First-principles data

At the GGA-PBE level, NbSiC2 (R3m) (+1.8% shear strain between [11-20] and [1-100]) shows an electronic DOS in a window of about ±0.2 eV centered on the Fermi energy of 0.471 states/eV per atom, an average Fermi velocity of 3.300 10⁵ m/s, an E(ε) − E(0) of 1.573 meV atom⁻¹ and a τ$_{shear}$ of 2.253 GPa.
According to GGA-PBEsol, Co5 Cu3 (Fmm2) has an electronic DOS in a window of about ±0.2 eV centered on the Fermi energy of 0.974 states/eV per atom, a spin polarization near E$_F$ of -67.42 % and a maximum atom-resolved spin moment of 1.608 μ_B.
At the GGA-PBE level, cubic perovskite BaFeO$_3$ shows an electronic DOS in a window of about ±0.2 eV centered on the Fermi energy of 0.229 states/eV per atom, a spin polarization near E$_F$ of -22.89 % and a maximum atom-resolved spin moment of 2.845 μ_B.
At the r²SCAN level, C4 Hf5 N1 (R$\bar{3}$m) ((0001) plane strained biaxially by +3.6%) shows an electronic DOS in a window of about ±0.2 eV centered on the Fermi energy of 0.133 states/eV per atom, an E(ε) − E(0) of 53.25 meV atom⁻¹ and a mean in-plane stress σ$_∥$ (positive = tensile) of 18.56 GPa.
At the revPBE level, As1 I1 W1 (P$\bar{6}$m2) shows an electronic DOS in a window of about ±0.2 eV centered on the Fermi energy of 0.767 states/eV per atom.
At the r²SCAN+SOC level, CuAu-type NaBi shows an electronic DOS in a window of about ±0.2 eV centered on the Fermi energy of 0.316 states/eV per atom, an arithmetic mean of the Voigt and Reuss shear moduli of 12.25 GPa, a polycrystalline Young's modulus (Hill) of 32.15 GPa, a C$_{11}$ of 51.30 GPa, a C$_{12}$ of 22.30 GPa and a C$_{13}$ of 14.87 GPa.
According to DFT-LDA, Nb1 S4 V1 (P$\bar{6}$m2) has an electronic DOS in a window of about ±0.2 eV centered on the Fermi energy of 0.928 states/eV per atom and a maximum atom-resolved spin moment of 0.000 μ_B.
According to DFT-LDA, Co1 Ge4 Ni1 Pd2 (Pm) has an electronic DOS in a window of about ±0.2 eV centered on the Fermi energy of 0.314 states/eV per atom.
At the GGA-PBE level, Mo1 N2 W1 (P3m1) ((0001) plane strained biaxially by -1.6%) shows an electronic DOS in a window of about ±0.2 eV centered on the Fermi energy of 0.351 states/eV per atom, an E(ε) − E(0) of 13.24 meV atom⁻¹ and a mean in-plane stress σ$_∥$ (positive = tensile) of -12.65 GPa.
At the PW91 level, Re1 S4 W1 (P$\bar{6}$m2) shows an electronic DOS in a window of about ±0.2 eV centered on the Fermi energy of 0.512 states/eV per atom, a spin polarization near E$_F$ of 20.34 % and a maximum atom-resolved spin moment of 0.442 μ_B.
At the DFT-LDA level, Hf2Ta3C5 (R-3m) (+2% biaxial strain in the (0001) plane) shows an electronic DOS in a window of about ±0.2 eV centered on the Fermi energy of 0.287 states/eV per atom.
At the LDA (VWN) level, a sheet of Ga2Se2Te shows an electronic DOS in a window of about ±0.2 eV centered on the Fermi energy of 0.287 states/eV per atom.
At the GGA-PBE level, Co1 Cu1 (C2/m) shows an electronic DOS in a window of about ±0.2 eV centered on the Fermi energy of 0.921 states/eV per atom, a spin polarization near E$_F$ of -63.09 % and a maximum atom-resolved spin moment of 1.653 μ_B.
At the GGA-PBEsol level, Si1 Sn1 (Cm) ((001) in-plane biaxial strain of +1.5%, no out-of-plane cell relaxation) shows an electronic DOS in a window of about ±0.2 eV centered on the Fermi energy of 0.073 states/eV per atom, an E(ε) − E(0) of 5.181 meV atom⁻¹ and a mean in-plane stress σ$_∥$ (positive = tensile) of 2.017 GPa.
According to DFT-LDA, Co1 Mn1 Ni2 (Pmmm) (+0.75% strain applied along the [010] axis) has an electronic DOS in a window of about ±0.2 eV centered on the Fermi energy of 1.407 states/eV per atom, an average Fermi velocity of 1.938 10⁵ m/s, a spin polarization near E$_F$ of 2.70 % and a maximum atom-resolved spin moment of 2.648 μ_B.
According to r²SCAN, C1 Hf1 N2 Ti2 (P3m1) has an electronic DOS in a window of about ±0.2 eV centered on the Fermi energy of 0.351 states/eV per atom.
According to SCAN, Nb1 Re1 S2 Se2 (P$\bar{6}$m2) (+1% strain applied along the [1$\bar{1}$00] axis) has an electronic DOS in a window of about ±0.2 eV centered on the Fermi energy of 0.655 states/eV per atom.
At the PBE+D3(BJ) level, TiSn2Se6 (R-3) (-1.5% biaxial strain in the (0001) plane, other dimensions held) shows an electronic DOS in a window of about ±0.2 eV centered on the Fermi energy of 0.414 states/eV per atom, an E(ε) − E(0) of 4.904 meV atom⁻¹ and a mean in-plane stress σ$_∥$ (positive = tensile) of -2.075 GPa.
At the DFT-LDA level, Al2 C2 Mo3 Ti1 (P3m1) (+2% [0001] uniaxial strain, lateral dimensions fixed) (remark: doubtful: the k-mesh, or the interpolation on it, may be too coarse) shows an electronic DOS in a window of about ±0.2 eV centered on the Fermi energy of 0.401 states/eV per atom.
At the SCAN level, Sc1 Y1 (P$\bar{6}$m2) ((0001) plane strained biaxially by +2.4%) shows an electronic DOS in a window of about ±0.2 eV centered on the Fermi energy of 1.918 states/eV per atom, an average Fermi velocity of 2.492 10⁵ m/s, an E(ε) − E(0) of 9.110 meV atom⁻¹ and a mean in-plane stress σ$_∥$ (positive = tensile) of 2.344 GPa.
According to GGA-PBE, β-nickel diarsenide has an electronic DOS in a window of about ±0.2 eV centered on the Fermi energy of 0.404 states/eV per atom.
At the r²SCAN level, As2 Cr1 Mn1 (Pnnm) shows an electronic DOS in a window of about ±0.2 eV centered on the Fermi energy of 0.480 states/eV per atom, a spin polarization near E$_F$ of 21.49 % and a maximum atom-resolved spin moment of 3.281 μ_B.
According to PBE+D3(BJ), P1 S3 Ti1 (R$\bar{3}$) ((0001) plane strained biaxially by -2%) has an electronic DOS in a window of about ±0.2 eV centered on the Fermi energy of 0.471 states/eV per atom, a spin polarization near E$_F$ of 6.89 %, a maximum atom-resolved spin moment of 0.489 μ_B, an E(ε) − E(0) of 7.255 meV atom⁻¹ and a mean in-plane stress σ$_∥$ (positive = tensile) of -3.128 GPa.
According to GGA-PBEsol, HfZr3N4 (R-3m) (-1.5% uniaxial strain along [0001]) has an electronic DOS in a window of about ±0.2 eV centered on the Fermi energy of 0.300 states/eV per atom and a uniaxial stress σ (positive in tension) of -5.052 GPa.
At the SCAN level, Bi1 In3 Se2 Te4 (Imm2) (remark: doubtful) shows an electronic DOS in a window of about ±0.2 eV centered on the Fermi energy of 0.450 states/eV per atom.
At the RPBE level, Co1 Ru1 (R$\bar{3}$m) (remark: not the ground state) shows an electronic DOS in a window of about ±0.2 eV centered on the Fermi energy of 1.306 states/eV per atom, an average Fermi velocity of 4.237 10⁵ m/s, a spin polarization near E$_F$ of -16.49 % and a maximum atom-resolved spin moment of 1.069 μ_B.
According to SCAN, ZrGa2-type TiAl$_2$ (strained +1.8% in shear between [010] and [100]) has an electronic DOS in a window of about ±0.2 eV centered on the Fermi energy of 0.397 states/eV per atom.
At the GGA-PBE level, Co2 Ru1 Si1 (Fm$\bar{3}$m) shows an electronic DOS in a window of about ±0.2 eV centered on the Fermi energy of 1.115 states/eV per atom, an average Fermi velocity of 2.647 10⁵ m/s, a spin polarization near E$_F$ of -51.40 % and a maximum atom-resolved spin moment of 1.465 μ_B.
At the r²SCAN level, Al1 Co2 Ti1 (P4/mmm) (-3% strain applied along the [001] axis) shows an electronic DOS in a window of about ±0.2 eV centered on the Fermi energy of 0.287 states/eV per atom, an average Fermi velocity of 4.460 10⁵ m/s, a spin polarization near E$_F$ of 90.45 %, a maximum atom-resolved spin moment of 0.845 μ_B, an E(ε) − E(0) of 7.797 meV atom⁻¹ and a uniaxial stress σ (positive in tension) of -7.338 GPa. In the lab, unstrained Al1 Co2 Ti1 (Fm-3m) shows an ordered moment of 0.35 μB (for Co).
According to LAK, Se4 Sn1 Zr1 (P$\bar{4}$m2) (at the lattice parameters of ZrSnS$_4$) has an electronic DOS in a window of about ±0.2 eV centered on the Fermi energy of 0.102 states/eV per atom.
According to GGA-PBEsol, Al1 Fe3 Ge1 Mo3 (Pm) ((010) plane strained biaxially by +2.4%) has an electronic DOS in a window of about ±0.2 eV centered on the Fermi energy of 0.756 states/eV per atom, a spin polarization near E$_F$ of -6.07 % and a maximum atom-resolved spin moment of 2.255 μ_B.
At the GGA-PBEsol level, B1 In1 Sb2 (R3m) (under an applied pressure of 1 GPa) shows an electronic DOS in a window of about ±0.2 eV centered on the Fermi energy of 0.233 states/eV per atom and an average Fermi velocity of 4.935 10⁵ m/s.